r2SCAN+D3(BJ) run on S4 Sn1 Ti1 (P-3m1), under biaxial strain of +0.75% in the (0001) plane finished: volume = 21.3 Å³/atom
DFT (LDA) run on epsilon-Fe, under biaxial strain of -0.75% in the (11-20) plane finished: volume = 9.4 Å³/atom [experiment: unstrained Fe (Im-3m): volume 11.76 Å³/atom (298 K, diffraction)]
EAM (force field) run on Al4 Cu3 Pd1 Zr4 (P2/m) finished: volume = 16.9 Å³/atom
GFN1-xTB (tight binding) run on S2 W1 (R-3m) finished: volume = 16.5 Å³/atom [experiment: S2 W1 (R3m): volume 17.74 Å³/atom (diffraction)]
r2SCAN+D3(BJ) run on Ta2O5 (Cmmm) finished: volume = 13.7 Å³/atom [experiment: Ta2O5 (Pmmm): volume 12.73 Å³/atom (diffraction)]
SCAN+rVV10 run on As1 F5 K2 (I4mm) finished: volume = 16.1 Å³/atom
DFT-r2SCAN run on H2 Hf1 Se1 (Pmn2_1) finished: volume = 12.0 Å³/atom
DFT-PBEsol run on Hg1 La1 Si1 Zn2 (I4mm) finished: volume = 19.7 Å³/atom
mBEEF run on Cl1 I1 O2 Sc2 (P4mm) finished: volume = 20.3 Å³/atom
PET-OMAD-S (machine-learned potential) run on Ag2 Ba1 Se2 (P-3m1) finished: volume = 25.5 Å³/atom
DFT-r2SCAN run on Hf1 Li2 N2 (P-3m1) finished: volume = 9.8 Å³/atom
DFT-r2SCAN run on K2 S1 Sb1 Sc1 Te3 (Pm), +2.4% [001] uniaxial strain finished: volume = 32.5 Å³/atom